orthorhombic PdSe₂ [Pbca, No. 61], geometry: r2SCAN
functional: G0W0@HSE06
calculated least direct gap: 1.70 eV

srebrodolskite (Ca₂Fe₂O₅)
functional: revPBE
isotropic shear modulus: 48.1 GPa
isotropic Young's modulus: 126 GPa
isotropic Poisson's ratio: 0.312
elastic constant C11: 176 GPa
elastic constant C12: 80.9 GPa
elastic constant C13: 75.8 GPa

rhombohedral Na₂Ta₄O₁₁ [R3̄c, No. 167]
functional: rVV10
volume: 12 Å³ per atom
experiment: volume 11.92 Å³/atom (293 K, diffraction)

V5Ge3 [I4/mcm]
functional: LDA
lattice constant a: 9.384 Å
lattice constant c: 4.732 Å
experiment: a = 9.566, c = 4.841 Å (polycrystal, powder X-ray diffraction)

stannite-type Cu₂ZnSnSe₄
functional: r2SCAN0
calculated band gap: 1.6 eV
experiment: Cu2ZnSnSe4 (I-4): band gap 1.05 eV (single crystal, electrolyte electroreflectance)

cubic CdSe [F4̄3m, No. 216]
functional: vdW-DF2
bulk modulus: 38 GPa
experiment: CdSe (wurtzite, P63mc): bulk modulus 53 GPa

rock-salt ThN [Fm-3m]
functional: r²SCAN
energy of formation: -1.7 eV per atom
experiment: formation enthalpy -90.6 kcal/mol, or -1.96 eV/atom (298 K, derived using literature Th3N4 formation enthalpy and assumed heat capacity change, N2 equilibrium pressure)

YAg [Pm-3m]
functional: r²SCAN
lattice constant a: 3.626 Å
experiment: a = 3.62 Å (CsCl type, 298 K)

Ni2TiSn [Fm-3m]
functional: PBE0
volume: 14 Å³ per atom
experiment: volume 14.11 Å³/atom (diffraction)

orthorhombic K₂CrO₄ [Pnma, No. 62]
functional: GGA-PBE
volume: 18 Å³ per atom
experiment: volume 16.84 Å³/atom (diffraction)

tetragonal EuPd₂Si₂ [I4/mmm, No. 139]
functional: PBEsol, harmonic, on the crystal relaxed again in that
remark: without LO-TO splitting
top optical phonon: 378 cm⁻¹
experiment: highest zone-centre phonon 339 cm⁻¹ (tetragonal ThCr2Si2-type, single crystal, 300 K, Raman scattering)

diamond cubic Si [Fd3̄m, No. 227]
functional: r²SCAN
highest phonon at Γ with LO-TO splitting: 519 cm⁻¹
experiment: zone-centre LO phonon 15.53 THz (degenerate LO and TO at zone centre)